Simulation summary

GeSi7 (space group Pm) (on the lattice of SnSi7) was studied in DFT-PBE, where its calculated band gap equals 0.65 eV.
Within PW91, a sheet of HfZrSn2Se8 (+2.4% uniaxial strain in its plane, at right angles to a shortest lattice vector) is found to have a calculated band gap of 0.00 eV.
monoclinic ordered In₀.₁₂₅Ga₀.₈₇₅P₀.₁₂₅As₀.₈₇₅ (space group Cm, #8) ((001) in-plane biaxial strain of +1%) was studied in DFT-PBE, where its volume per atom equals 24.4 A^3/atom.
rhombohedral ordered Mo₀.₂₅W₀.₇₅S₂ (space group R3m, #160) ((0001) in-plane biaxial strain of -2.25%) was studied in GFN1-xTB (tight binding), where its volume per atom equals 16.4 A^3/atom.
rocksalt barium sulphide was studied in DFT (r2SCAN), where its volume per atom equals 33.6 A^3/atom. In experiments on BaS (Fm-3m), the volume is 32.58 Å³/atom (diffraction).
Within DFT (LDA), B2 ErCd is found to have a DOS near EF (about ±0.2 eV) of 5.352 states/eV per atom, an average electron speed at the Fermi level of 0.678 10⁵ m/s, a spin polarization P close to the Fermi level of -88.94 % and a largest local spin magnetic moment μ_spin of 2.338 μB.
wurtzite cadmium(II) oxide was studied in DFT (r2SCAN), where its lowest ω_opt(Γ) (< 0 if imaginary) equals 57.83 cm-1.
Within AM05, orthorhombic MgGaAlO₄ (space group Imma, #74) ((001) in-plane biaxial strain of +3%) is found to have an average electron effective mass of 0.31 m₀.
trigonal In₃Al₂BN₆ (space group P31m, #157) (uniaxially strained by +1% along [0001]) was studied in DFT-PBE, where its lowest ω_opt(Γ) (< 0 if imaginary) equals 135.1 cm-1.
MgMnZnN3 (space group Cc) was studied in DFT-PBE, where its calculated band gap equals 0.00 eV.
rhombohedral GeBiSbSe₄ (space group R3m, #160) was studied in PET-OMat-S (machine-learned potential) (remark: doubtful: it includes the strain energy of another functional's geometry), where its formation energy from the elements equals -0.03 eV atom⁻¹.
rhombohedral Sc₂CaTiO₆ (space group R3, #146) was studied in hybrid DFT (HSE06), where its calculated smallest direct gap equals 5.088 eV.